Calculated properties

TM run on BaPt3Ag2 (P6/mmm) finished: formation energy = -0.33 eV per atom
PET-MAD-S 1.6 (machine-learned potential) run on monoclinic AgFrF5 (C2/m) finished: lowest optical phonon at the zone centre (negative if imaginary) = -57.75 cm⁻¹
r2SCAN+D4 run on rhombohedral In2B3P4As (R3m) finished: theoretical band gap = 0.00 eV
PET-MAD-S 1.6 (machine-learned potential) run on orthorhombic ZnGeN2 (Pna21), under uniaxial strain of -1% in the [100] direction finished: volume = 11.3 Å³ per atom; vs measured: unstrained ZnGeN2 (Pna21): volume = 11.40 Å³/atom (diffraction)
HLE17 run on rhombohedral GaBP2 (R3m), biaxially strained by +1.5% in the (10-10) plane, cell otherwise fixed finished: theoretical smallest direct gap = 1.517 eV
PET-OMAD-S+D3(BJ) (machine-learned potential) run on orthorhombic ordered Mg0.25Hg0.25Zn0.5O (Pmm2) finished: lowest optical phonon at the zone centre (negative if imaginary) = 28.55 cm⁻¹, mean lattice thermal conductivity at 300 K = 3.804 W/(m K), mean lattice thermal conductivity at 300 K with a single isotope of each element = 3.935 W/(m K)
DFT-PBEsol run on orthorhombic SnFeAg2S4 (Fmm2) finished: volume = 21.8 Å³ per atom; vs measured: SnFeAg2S4 (I-42m): volume = 22.57 Å³/atom (diffraction)
SG4 run on tetragonal Cu2AgAu3 (P4/mmm), keeping the Pd3AgCu2 lattice finished: theoretical band gap = 0.00 eV
DFT-r2SCAN run on tetragonal ordered Ga0.2Al0.8N (I-4) finished: lattice constant a = 6.947 Å, lattice constant c = 4.395 Å, density = 3.878 g/cm³, mean distance to the nearest neighbour = 1.895 Å, shortest distance from N to its first shell of neighbours = 1.888 Å, longest distance from N to its first shell of neighbours = 1.957 Å
DFT-r2SCAN run on orthorhombic Pb3Sn2Si3 (Cmm2) finished: elastic Debye temperature = 204.5 K
DFT-r2SCAN run on InGa2AlSb4 (Amm2), -3% biaxial strain in the (100) plane (remark: without LO-TO splitting) finished: highest zone-center phonon = 328 cm⁻¹
DFT-r2SCAN run on tetragonal Pt8Ta (I4/mmm), under uniaxial strain of -0.8% in the [100] direction finished: lowest optical phonon at the zone centre (negative if imaginary) = 89.21 cm⁻¹
DFT-r2SCAN run on ScPt6Zn (P4/mmm) finished: lattice constant a = 3.947 Å, lattice constant c = 7.829 Å, density = 17.44 g/cm³, mean distance to the nearest neighbour = 2.760 Å
rVV10 run on LiHgI3 (C2/m) finished: theoretical smallest direct gap = 1.304 eV
DFT-PBEsol run on tetragonal NbCaNO2 (P4mm) finished: theoretical band gap = 1.59 eV; vs measured: NbCaNO2 (Pnma): optical gap = 1.9 eV (powder, diffuse reflectance onset)
WC run on tetragonal Sn4RuMn (I422) finished: density of states within about 0.4 eV of the Fermi level = 0.556 states/eV per atom, spin polarisation near the Fermi level = -23.25 %, largest spin moment on one atom = 2.878 μB
MACE-MPA-0 (machine-learned potential) run on Ca2Co3Au (R-3m) (remark: without LO-TO splitting) finished: highest zone-center phonon = 195 cm⁻¹
DFT-PBEsol run on tetragonal LiEu4Ba (P4/mmm) finished: volume = 38.2 Å³ per atom
DFT-PBEsol run on Ag3AuAl4 (I4mm) finished: formation energy = -0.17 eV per atom
DFT-r2SCAN run on In6As5Sb (P3m1) (remark: doubtful: two programs disagree under PBEsol) finished: density = 5.537 g/cm³
DFT-PBEsol run on trigonal V2ZrBaO8 (P-3m1) finished: shear modulus (Hill average) = 26.69 GPa, Young's modulus (Hill average) = 70.98 GPa, elastic constant C11 = 125.7 GPa, elastic constant C12 = 65.92 GPa, elastic constant C13 = 38.37 GPa
MS0 run on orthorhombic Nb2WTaP4 (Fmm2) finished: volume = 15.4 Å³ per atom
DFT-PBEsol run on Mg2CdNi3Zn2 (Immm) finished: formation energy = -0.13 eV per atom
DFT-HSE06 run on trigonal K2CsBr3 (P-3m1) finished: theoretical band gap = 5.42 eV
DFT-PBEsol run on Ga2AlAsSe3 (Cm) finished: formation energy = -0.55 eV per atom
DFT-PBEsol run on trigonal Co4S3OCl4 (P3m1) finished: theoretical smallest direct gap = 0.578 eV
DFT-PBEsol run on tetragonal BeHgC4N4S4 (I-4) finished: elastic constant C13 = 3.55 GPa, elastic constant C33 = 6.47 GPa, elastic constant C44 = 3.79 GPa, Poisson's ratio (Hill average) = 0.248, longitudinal speed of sound in a polycrystal = 2.151 km/s, transverse speed of sound in a polycrystal = 1.246 km/s
DFT-HSE06 run on orthorhombic PbInNb (Cmcm) finished: formation energy = 0.19 eV per atom
DFT-r2SCAN run on orthorhombic ordered Sr0.5Ca0.5SnO3 (Pmc21) finished: theoretical smallest direct gap = 3.003 eV
DFT-r2SCAN run on tetragonal ordered In0.25Al0.75Sb (I-42m), biaxially strained by -2% in the (100) plane finished: lowest optical phonon at the zone centre (negative if imaginary) = 57.30 cm⁻¹, mean electronic relative permittivity = 10.97, long-wavelength refractive index (mean over directions) = 3.312
DFT-r2SCAN run on orthorhombic Cu2Ir (Immm) finished: density of states within about 0.2 eV of the Fermi level = 0.610 states/eV per atom, mean Fermi velocity = 5.138 10⁵ m/s, Drude plasma energy (mean over directions) = 6.296 eV, resistivity times mean free path, ρλ (mean over directions) = 7.785 10⁻¹⁶ Ω m²
DFT-PBEsol run on tetragonal Sr4AsBiO (I4mm), keeping the Sr4SbBiO lattice finished: theoretical smallest direct gap = 1.014 eV